First-principles data

ZrAuIn (P63/mmc) by HSE12s → theoretical energy band gap 0.0 eV
SiC (Cmmm), +1.6% biaxial strain in the (001) plane, other dimensions held by GFN1-xTB (tight binding) → theoretical energy band gap 0.0 eV; vs expt.: unstrained SiC (6H): band gap 3.0 eV (approximate value)
Rb2H2S (I4/mmm) by DSH → theoretical energy band gap 5.4 eV
Sc3Ga2N5 (R-3m) by r²SCAN0 → theoretical energy band gap 3.0 eV
Ag3IrAu2 (P4/mmm) by BEEF-vdW → theoretical energy band gap 0.0 eV
InSn (P4/mmm) by hybrid DFT (HSE06) → theoretical energy band gap 0.0 eV; vs expt.: InSn (phase not stated): band gap 0 eV (a metal, no gap)
BaVSbO6 (P312) by hybrid DFT (HSE06) → theoretical energy band gap 3.1 eV
tetragonal LaVO4 (I41/amd) by hybrid DFT (HSE06) → theoretical energy band gap 4.5 eV; vs expt.: LaVO4 (monoclinic monazite, P21/c): band gap 3.5 eV (powder)